Computed values

| Formula | Symmetry | Functional | Lowest optical phonon frequency at Γ from r2SCAN+U (negative if imaginary) [cm^-1] | max. phonon frequency at q = 0 (r2SCAN+U, without NAC) [cm^-1] | r2SCAN+U frequency of the lowest cell-doubling zone-boundary phonon (imaginary modes listed as negative) [cm^-1] | Wavenumber of the largest imaginary mode at the r²SCAN+U level (written as negative, 0 if absent) [cm^-1] | Maximum phonon frequency (r2SCAN+U) [cm^-1] | Average phonon frequency (r2SCAN+U) [cm^-1] | observed |
|---|---|---|---|---|---|---|---|---|---|
| DyFeO3 | Pnma | harmonic phonons (r2SCAN+U, with PBEsol+U's Born charges) | 80 | 654 | 67 | 0 | 655 | 330 | highest zone-centre phonon = 639 cm⁻¹ (orthorhombic perovskite, Pnma setting, Raman measurement quoted from earlier work) |